{"formula": "Rb3La3ZrSe8", "sg": "R-3m, no. 166", "xc": "r²SCAN+rVV10", "calculated least direct gap [eV]": 2.03}
{"formula": "YAuSnTe3", "sg": "Pnma, no. 62", "xc": "HSE06 hybrid DFT", "calculated least direct gap [eV]": 1.44, "calculated band gap with spin-orbit coupling [eV]": 0.94, "calculated least direct gap with spin-orbit coupling [eV]": 1.31}
{"formula": "C2H11N9O8", "sg": "Cc, no. 9", "xc": "r²SCAN+rVV10", "calculated least direct gap [eV]": 3.42}
{"formula": "C18H42N4O4", "sg": "P-1, no. 2", "xc": "r²SCAN+rVV10", "calculated least direct gap [eV]": 6.05}
{"formula": "K3TlBr4", "sg": "I4/mmm", "xc": "HSE06 hybrid DFT", "calculated least direct gap [eV]": 3.98, "calculated band gap with spin-orbit coupling [eV]": 3.41, "calculated least direct gap with spin-orbit coupling [eV]": 3.41}
{"formula": "Y2MoO6", "sg": "I41/acd", "xc": "HSE06 hybrid DFT", "calculated least direct gap [eV]": 3.80, "calculated band gap with spin-orbit coupling [eV]": 3.68}
{"formula": "AcSnF7", "sg": "P21", "xc": "HSE06 hybrid DFT", "calculated least direct gap [eV]": 7.57, "calculated band gap with spin-orbit coupling [eV]": 7.46, "calculated least direct gap with spin-orbit coupling [eV]": 7.53}
{"formula": "Rb4TiO4", "sg": "P-1, no. 2", "xc": "r2SCAN meta-GGA", "calculated least direct gap [eV]": 3.52}
{"formula": "Na2Mn2O3", "sg": "P43212", "xc": "HSE06 hybrid DFT", "calculated least direct gap [eV]": 2.22}
{"formula": "MgNbRuAl", "sg": "F-43m, no. 216", "xc": "r2SCAN meta-GGA", "calculated least direct gap [eV]": 1.26}
{"formula": "GaAl3N4", "sg": "Cm, no. 8", "xc": "GW (G₀W₀@r²SCAN)", "calculated least direct gap [eV]": 5.50, "quasiparticle weight at valence top": 0.80, "quasiparticle weight at conduction bottom": 0.83, "calculated band gap with spin-orbit coupling [eV]": 5.50, "calculated least direct gap with spin-orbit coupling [eV]": 5.50, "experimental value": "Al0.75Ga0.25N (alloy, wurtzite, P63mc): band gap 5.25 eV (film, 300 K, deep-UV photoluminescence); GaAl3N4 (alloy, P63mc): band gap 5.2 eV (film, doped, 295 K, photoluminescence)"}
{"formula": "MgCoTi(PO4)3", "sg": "R3c, no. 161", "xc": "HSE06 hybrid DFT", "calculated least direct gap [eV]": 3.04}
{"formula": "Na2AgPSe4", "sg": "I-4, no. 82", "xc": "HSE06 hybrid DFT", "calculated least direct gap [eV]": 1.83, "calculated band gap with spin-orbit coupling [eV]": 1.82}
{"formula": "Li4Br3F", "sg": "Pmn21, no. 31", "xc": "HSE06 hybrid DFT", "calculated least direct gap [eV]": 6.03, "calculated band gap with spin-orbit coupling [eV]": 5.84, "calculated least direct gap with spin-orbit coupling [eV]": 5.89}
{"formula": "AcCoH6", "sg": "R-3m, no. 166", "xc": "HSE06 hybrid DFT", "calculated least direct gap [eV]": 3.59, "calculated band gap with spin-orbit coupling [eV]": 3.53, "calculated least direct gap with spin-orbit coupling [eV]": 3.53}
{"formula": "Ba3Cu2Zn2As4", "sg": "P-3m1, no. 164", "xc": "HSE06 hybrid DFT", "calculated least direct gap [eV]": 0.42, "calculated band gap with spin-orbit coupling [eV]": 0.36, "calculated least direct gap with spin-orbit coupling [eV]": 0.36}